DFT (PBEsol) predicts that CaAlSiH (space group P3m1, No. 156) (biaxially strained by -2% in the (0001) plane) (remark: doubtful: the gap is so narrow that the bands may be inverted) has a directionally averaged hole effective mass (harmonic mean) of 0.280 m0.
DFT (PBEsol) gives InBPSb (space group R3m, No. 160) a directionally averaged hole effective mass (harmonic mean) of 0.154 m0, a VRH shear modulus G of 46.49 GPa, a VRH-averaged elastic modulus E of 116.1 GPa, an elastic stiffness constant C11 of 142.0 GPa and an elastic stiffness constant C12 of 40.76 GPa.
DFT (PBE) predicts that NaCl (4 GPa) has a directionally averaged hole effective mass (harmonic mean) of 1.196 m0.
DFT (PBEsol) gives ordered Sn0.5Si0.5O2 (space group I-4, No. 82) (remark: doubtful) a directionally averaged hole effective mass (harmonic mean) of 4.470 m0.
PBEsol+D3(BJ) gives 2H-SnS2 (space group P-3m1) a directionally averaged hole effective mass (harmonic mean) of 0.440 m0.
DFT-LDA predicts that ScGaN2 (space group R-3m) (at 8 GPa) has a directionally averaged hole effective mass (harmonic mean) of 0.658 m0.
DFT (PBE) predicts that Ca2MoWO8 (space group I-4, No. 82) has a directionally averaged hole effective mass (harmonic mean) of 2.275 m0, a VRH shear modulus G of 33.29 GPa, a VRH-averaged elastic modulus E of 86.68 GPa, a Γ-point frequency of the computational cell's topmost phonon branch of 895.3 1/cm, an alloy formation enthalpy from the I41/a parent compounds CaMoO4 and CaWO4 of 0.149 meV atom⁻¹ and a Poisson's ratio from the Hill-averaged bulk and shear moduli of 0.302.
DFT (PBEsol) predicts that CaAl2Se4 (space group I-4, No. 82) (remark: doubtful) has a directionally averaged hole effective mass (harmonic mean) of 1.465 m0.
DFT (PBEsol) predicts that ZnSe (+2% strain applied along the [001] axis) has a directionally averaged hole effective mass (harmonic mean) of 0.213 m0, a strain energy of 1.330 meV atom⁻¹ and a σ (uniaxial, tension positive) of 1.025 GPa. As measured, unstrained ZnSe (zincblende, F-43m) has a hole mass of 0.6 m_e (300 K).
rSCAN predicts that cubic CdSe (space group F-43m, No. 216) (-2.4% strain applied along the [001] axis) has a directionally averaged hole effective mass (harmonic mean) of 0.216 m0, a strain energy of 1.243 meV atom⁻¹ and a σ (uniaxial, tension positive) of -0.553 GPa. Measurements on unstrained CdSe (P63mc) find a hole mass of 0.6 m_e.
PW91 gives ordered Mg0.5Zn0.5O (space group P4/mmm, No. 123) a directionally averaged hole effective mass (harmonic mean) of 0.771 m0.
DFT-LDA gives 3C-SiC (space group F-43m, No. 216) a directionally averaged hole effective mass (harmonic mean) of 0.516 m0. When it is measured, the hole mass is 0.45 m_e (3C).
DFT (PBE) gives ordered SrSe0.75S0.25 (space group Pm-3m, No. 221) a directionally averaged hole effective mass (harmonic mean) of 0.418 m0.
DFT-LDA predicts that BeCdSSe (space group P3m1, No. 156) has a directionally averaged hole effective mass (harmonic mean) of 0.325 m0.
r2SCAN meta-GGA gives half-Heusler TiNiSn (2.5 GPa) a directionally averaged hole effective mass (harmonic mean) of 0.854 m0.
r2SCAN meta-GGA predicts that MgO (sheared by +4.5% between the [001] and [110] axes) has a directionally averaged hole effective mass (harmonic mean) of 0.906 m0, a strain energy of 9.259 meV atom⁻¹ and a shearing stress of 7.144 GPa.
rev-vdW-DF2 gives BN (space group P-6m2, No. 187) (biaxially strained by -3% in the (0001) plane) (remark: doubtful) a directionally averaged hole effective mass (harmonic mean) of 0.874 m0.
DFT (PBEsol) predicts that CaZn2P2 (space group P-3m1, No. 164) (-3% strain along [0001], no Poisson relaxation) has a directionally averaged hole effective mass (harmonic mean) of 0.237 m0, a strain energy of 7.356 meV atom⁻¹ and a σ (uniaxial, tension positive) of -4.128 GPa.
DFT-LDA gives ZnTe (space group F-43m) (-2.4% biaxial strain in the (001) plane) a directionally averaged hole effective mass (harmonic mean) of 0.171 m0. When unstrained ZnTe (F-43m) is measured, the hole mass is 0.65 m_e (298 K).
DFT-LDA gives zinc-blende GaP (space group F-43m) (-0.5% biaxial strain in the (001) plane) a directionally averaged hole effective mass (harmonic mean) of 0.200 m0, a strain energy of 0.453 meV atom⁻¹ and a mean biaxial stress (tension positive) of -0.744 GPa. Experimentally, unstrained GaP (F-43m) has a hole mass of 0.5 m_e (298 K).
DFT (PBE) gives antifluorite Li2Te a directionally averaged hole effective mass (harmonic mean) of 0.472 m0.
DFT (PBEsol) gives Nb2Fe2SbAs (space group P-4m2, No. 115) a directionally averaged hole effective mass (harmonic mean) of 0.994 m0, a VRH shear modulus G of 93.83 GPa, a VRH-averaged elastic modulus E of 242.4 GPa, a Γ-point frequency of the computational cell's topmost phonon branch of 354.3 1/cm, an alloy formation enthalpy from the F-43m parent compounds NbFeSb and NbFeAs of 34.02 meV atom⁻¹ and a Poisson's ratio from the Hill-averaged bulk and shear moduli of 0.292.
LDA (VWN) predicts that O3-NaCoO2 (space group R-3m, No. 166) (biaxially strained by +0.5% in the (0001) plane) (remark: doubtful) has a directionally averaged hole effective mass (harmonic mean) of 3.494 m0.
GLLB-SC predicts that pyrite FeS2 (space group Pa-3, No. 205) (20 GPa) (remark: doubtful) has a directionally averaged hole effective mass (harmonic mean) of 1.859 m0.
DFT (PBEsol) gives ZnSiN2 (space group R-3m, No. 166) a directionally averaged hole effective mass (harmonic mean) of 0.666 m0, a VRH shear modulus G of 126.8 GPa, a VRH-averaged elastic modulus E of 326.0 GPa, an elastic stiffness constant C11 of 547.8 GPa and an elastic stiffness constant C12 of 133.6 GPa.
PW91 gives zincblende BeTe (-1% strain applied along the [111] axis) a directionally averaged hole effective mass (harmonic mean) of 0.286 m0, a strain energy of 0.842 meV atom⁻¹ and a σ (uniaxial, tension positive) of -1.161 GPa.
DFT (PBEsol) predicts that monoclinic ZrO2 (space group P21/c, No. 14) (12 GPa) (remark: doubtful) has a directionally averaged hole effective mass (harmonic mean) of 1.418 m0.
DFT (PBEsol) predicts that CsCl-type KI has a directionally averaged hole effective mass (harmonic mean) of 0.773 m0, a VRH shear modulus G of 7.25 GPa, a VRH-averaged elastic modulus E of 18.68 GPa, an elastic stiffness constant C11 of 35.32 GPa and an elastic stiffness constant C12 of 4.35 GPa. As measured, KI (Fm-3m) has a shear modulus of 6.21 GPa and a Young's modulus of 14 GPa.
WC gives BeAl2C2 (space group P-3m1, No. 164) a directionally averaged hole effective mass (harmonic mean) of 0.519 m0.
DFT (PBEsol) gives Na3LiH4 (space group Pm-3m) a directionally averaged hole effective mass (harmonic mean) of 0.961 m0, a VRH shear modulus G of 23.50 GPa, a VRH-averaged elastic modulus E of 54.51 GPa, a Γ-point frequency of the computational cell's topmost phonon branch of 909.7 1/cm, a Poisson's ratio from the Hill-averaged bulk and shear moduli of 0.160 and a longitudinal wave velocity of the polycrystalline aggregate of 6.602 km s⁻¹.
DFT (PBEsol) gives tetragonal PbTiO3 (biaxially strained by -2% in the (001) plane) a directionally averaged hole effective mass (harmonic mean) of 0.494 m0, a VRH shear modulus G of 40.99 GPa, a VRH-averaged elastic modulus E of 103.8 GPa, an elastic stiffness constant C11 of 220.7 GPa, an elastic stiffness constant C12 of 107.0 GPa and an elastic stiffness constant C13 of 69.21 GPa. In experiments on unstrained PbTiO3 (P4mm), the Young's modulus is 81 GPa (298 K) and the C13 is 99 GPa (single crystal, Brillouin scattering). In experiments on unstrained PbTiO3 (perovskite, P4mm), the C11 is 235 GPa (300 K, Brillouin scattering) and the C12 is 97 GPa (300 K, Brillouin scattering).
DFT-LDA predicts that rocksalt CaS (4 GPa) has a directionally averaged hole effective mass (harmonic mean) of 0.429 m0.